## tetragonal ordered Mg0.4Hg0.6S in #119
PBEsol results
harmonic average of the effective mass of holes over crystal directions: 0.279 m0

## tetragonal CaCuFeGe2 in #119, +1.2% biaxial strain in the (001) plane
PBEsol results
remark: not the ground state
magnetic moment per atom: 0.4 Bohr magnetons per atom

## trigonal NbGeC2 in #156, on the lattice of NbSiC2
r2SCAN results
⟨d_NN⟩: 1.978 Å
average distance from the Ge site to its 4 nearest neighbors: 1.957 Å

## Hf2ZrTiSi4 in Pm
revTPSS results
remark: doubtful: it includes the strain energy of another functional's geometry
formation enthalpy: -0.9 eV/atom

## SnTiSe4 in P-42c
revTPSS results
V/N: 29 Å³/atom

## orthorhombic Y3Ir in #63, at 6 GPa
PBEsol results
DOS near E_F (about ±0.2 eV): 1.090 states/eV per atom

## tetragonal LiAgAlInS4 in #82, +1.5% shear strain between [001] and [100]
r2SCAN results
electron effective mass m*: 0.30 m0

## monoclinic SiGe5O12 in #8, at 6 GPa
r2SCAN results
V/N: 13 Å³/atom

## triclinic Al3In3Se2S4 in #1
PBEsol results
bulk modulus: 34 GPa

## triclinic C18H14O2Se2 in #2, +0.75% biaxial strain in the (010) plane
r2SCAN+D3(BJ) results
remark: doubtful
electron effective mass m*: 1.22 m0

## orthorhombic Cu2GeTe3 in #44
r2SCAN results
density: 6.014 g/cc
⟨d_NN⟩: 2.567 Å
length of lattice vector a: 4.288 Å
b-axis lattice constant: 12.65 Å
length of lattice vector c: 5.932 Å
d_min(Cu–any atom): 2.554 Å
experiment: a = 4.212 Å (X-ray powder diffraction, on the paper's own axes); Cu2GeTe3 (phase not stated): density = 5.92 g/cm³

## Ta8Nb3 in C2/m, -1% biaxial strain in the (001) plane
PBEsol results
V/N: 17 Å³/atom

## trigonal Pb5SnSe6 in #164, +3% biaxial strain in the (11-20) plane, other dimensions held
PBEsol results
remark: doubtful: the gap is so narrow that the bands may be crossed or inverted
calculated E_g (direct): 0.170 eV

## monoclinic ordered Rb0.5Li0.5HBrCl in #5, -1.2% uniaxial strain along [010]
HSE06 results
electron effective mass m*: 0.44 m0

## tetragonal BaMoS4 in #88, +0.8% biaxial strain in the (001) plane
r2SCAN results
strain-induced change in total energy: 0.470 meV atom⁻¹
⟨σ_∥⟩ (tension positive): 0.372 GPa

## AmOBr, sheet
r2SCAN results
formation enthalpy: -2.8 eV/atom

## monoclinic In2F3 in #12
r2SCAN results
median photon energy of the optical transitions: 4.639 eV

## orthorhombic Ru4NiCu3Al8 in #38, +1% biaxial strain in the (010) plane
r2SCAN results
d_max from Ru to its first coordination shell: 3.079 Å
(010) out-of-plane strain: -0.796 %

## rhombohedral Fe6InSi in #166
r2SCAN+rVV10 results
magnetic moment per atom: 1.9 Bohr magnetons per atom

## tetragonal Fe6GaGe in #123, -1.5% biaxial strain in the (001) plane
PBEsol results
magnetic moment per atom: 1.7 Bohr magnetons per atom

## Ti8Cr in I4/mmm
rVV10 results
remark: doubtful: it includes the strain energy of another functional's geometry
formation enthalpy: 0.1 eV/atom

## orthorhombic In2Te3 in #36
r2SCAN+rVV10 results
calculated VBM–CBM gap: 0.5 eV
experiment: In2Te3 (α, F-43m): band gap = 1.2 eV (0 K)

## orthorhombic PbNb6S16 in #38
SevenNet-l3i5 (machine-learned potential) results
formation enthalpy: -0.6 eV/atom

## trigonal Hf2TiW3C2 in #156
PBEsol results
density: 13.92 g/cc
⟨d_NN⟩: 2.341 Å
length of lattice vector a: 3.026 Å
length of lattice vector c: 14.75 Å
average distance from the W site to its 3 nearest neighbors: 2.117 Å

## orthorhombic ordered Hf0.125Zr0.875 in #71, +1.2% biaxial strain in the (100) plane
PBEsol results
calculated VBM–CBM gap: 0.0 eV

## trigonal CrVZrN3 in #156, -0.75% biaxial strain in the (0001) plane
LDA results
magnetic moment per atom: 0.3 Bohr magnetons per atom

## cubic CsH in #221, +3% biaxial strain in the (111) plane
r2SCAN results
V/N: 29 Å³/atom
experiment: unstrained CsH (Fm-3m): volume = 32.40 Å³/atom (diffraction)

## Na2SiMoN4 in I-4, +4.5% biaxial strain in the (001) plane, other dimensions held
PBEsol+DMFT results
maximum long-time d-shell magnetic moment in the paramagnetic phase: 0.036 Bohr magnetons
maximum equal-time d-shell moment: 1.654 Bohr magnetons

## cubic RhPt3 in #221, +2.4% biaxial strain in the (001) plane
vdW-DF-cx results
V/N: 15 Å³/atom

## tetragonal MnCoIn in #107
HSE06 results
DOS near E_F (about ±0.2 eV): 0.381 states/eV per atom
spin polarization P close to the Fermi level: -41.25 %
largest local magnetic moment (spin contribution): 4.074 Bohr magnetons

## Sn6AlGaN2 in Amm2
PBEsol results
remark: doubtful
DOS near E_F (about ±0.2 eV): 0.373 states/eV per atom

## TaW3Si8 in C2/m, +2.4% shear strain between [001] and [010]
r2SCAN results
⟨d_NN⟩: 2.604 Å
shortest Ta nearest-neighbour distance: 2.624 Å
d_max from Ta to its first coordination shell: 2.662 Å